{"formula": "Si", "xc": "GFN1-xTB (tight binding)", "volume [Å³ per atom]": 22, "experiment": "volume 20.02 Å³/atom (298 K, diffraction)"}